Formula & Space group & Case & Method & Remark & Result & expt. \\
\hline
delta′-Ti2N & I41/amd & (110) surface, 7.3 Å film & DFT (PBE) & - & density of states N(E) averaged over approximately E_F ± 0.2 eV 0.934 states/eV per atom & - \\
SnSi3C2Ge2 & R3m & neutral O interstitial, 32-atom cell & LAK & - & density of states N(E) averaged over approximately E_F ± 0.4 eV 0.071 states/eV per atom & - \\
monoclinic GeSi2N4 & P21/m, monoclinic & - & hybrid DFT (HSE06) & - & calculated largest spacing between adjacent energy levels near the Fermi level 5.079 eV; calculated highest occupied to lowest unoccupied eigenvalue gap 5.079 eV & - \\
monoclinic ordered AlAs0.75P0.25 & Pm, monoclinic & - & PET-OMAD-S (machine-learned potential) & - & B_0 64 GPa & - \\
tetragonal ordered Hf0.25Zr0.25Ti0.5N & I-4m2, tetragonal & vanadium-for-Ti substitution (site 1 of 2), substituted fraction x = 1/8 & PET-OMat-S (machine-learned potential) & - & substitution energy 1.6 eV & - \\
trigonal cadmium germanium nitride & P3m1, trigonal & (11-20) facet, t_film = 9.8 Å & DFT (PBEsol) & - & electron affinity (EA) 4.9 eV & - \\
trigonal ordered Ta1.5Nb1.5RuC2 & P-3m1, trigonal & Ge-for-Ru substitution, 16.7% Ge doping & DFT (r2SCAN) & - & density of states N(E) averaged over approximately E_F ± 0.4 eV 0.470 states/eV per atom & - \\
hexagonal germanium carbide & P-6m2, hexagonal & - & rev-vdW-DF2 & - & lowest zone-center optical phonon frequency (negative if imaginary) 20.70 cm^-1 & - \\
rock-salt indium monoselenide & - & (110) facet, t_film = 8.4 Å & DFT (r2SCAN) & - & vacuum work function 4.5 eV & InSe (R3m): work function 4.5 eV ((001) face, XPS secondary-electron cutoff) \\
trigonal NbWMo intermetallic & P3m1, trigonal & (11-20) facet, t_film = 6.7 Å & DFT (r2SCAN) & - & density of states N(E) averaged over approximately E_F ± 0.2 eV 0.885 states/eV per atom & - \\
PbGe3S4 & - & ultrathin sheet & SevenNet-l3i5 (machine-learned potential) & - & maximum zone-centre vibrational frequency of the computational cell 317.1 cm^-1 & - \\
cubic ordered Ge0.125Sn0.875 & P-43m, cubic & P-for-Ge substitution, substituted fraction x = 1/4 & DFT (PBEsol) & doubtful: it includes the strain energy of another functional's geometry & substitution energy 0.3 eV & - \\
GaAlSbBi & - & (11-20) surface slab, around 9 Å in thickness, indices relative to the ordered structure's axes, outermost Bi exchanged for P & DFT (PBE) & - & electron affinity (EA) 4.2 eV & - \\
AlB2-type NbB2 & P6/mmm & (10-11) surface, 12.5 Å film & DFT (PBEsol) & - & density of states N(E) averaged over approximately E_F ± 0.2 eV 0.264 states/eV per atom & - \\
tetragonal lithium manganese cobalt arsenide (Li2MnCoAs2) & P-4m2, tetragonal & Cd-for-Li substitution, substituted fraction x = 1/8 & DFT (PBE) & doubtful & density of states N(E) averaged over approximately E_F ± 0.4 eV 0.586 states/eV per atom; spin polarisation of the electronic states near the Fermi level 0.39 %; cell spin magnetic moment 6.33 μ_B; highest spin moment of any atom 2.520 μ_B & - \\
rhombohedral cerium titanium sulfide (CeTiS2) & R-3m, rhombohedral & (11-20) facet, t_film = 3.7 Å & MACE-MPA-0 (machine-learned potential) & - & γ_surf 0.8 J/m^2 & - \\
FeSe & P4/nmm & sheet, 2 layers & rev-vdW-DF2 & doubtful & cleavage energy 0.4 J/m^2 & - \\
Ti2TaNi6Pt3 & Pmm2 & - & DFT (PBEsol) & - & density of states N(E) averaged over approximately E_F ± 0.4 eV 0.574 states/eV per atom & - \\
MgO & Fm-3m & neutral Mg vacancy, 32-atom cell, Mg-rich & MACE-MPA-0 (machine-learned potential) & - & E_f 6.8 eV & - \\
Ge3Si & P3m1 & (11-20) surface, 7.9 Å film, hydrogen-capped & DFT (PBE) & - & IP 4.8 eV & - \\
hexagonal TaWS2Se2 & P-6m2, hexagonal & neutral vacant Se site, 24-atom cell, chemical potentials of the pure elements & SevenNet-l3i5 (machine-learned potential) & doubtful: it includes the strain energy of another functional's geometry & E_f 2.4 eV & - \\
monoclinic Si4CGe3 & Pm, monoclinic & neutral vacant C site (site 1 of 2), periodic cell with 32 atoms & DFT (PBE) & - & average nearest-neighbor outward relaxation at the defect site -0.244 angstrom; displacement d_max of the most displaced host atom 1.580 angstrom & - \\
trigonal cadmium mercury selenide (CdHg2Se3) & P3m1, trigonal & neutral Hg on the Se site (next to 4 Hg), periodic cell with 24 atoms & hybrid DFT (HSE06) & - & calculated largest spacing between adjacent energy levels near the Fermi level 0.722 eV; calculated highest occupied to lowest unoccupied eigenvalue gap 0.185 eV & - \\
tetragonal molybdenum monoboride & - & - & DFT (PBEsol) & - & calculated energy band gap 0.0 eV & band gap 0 eV (α, metallic, no gap) \\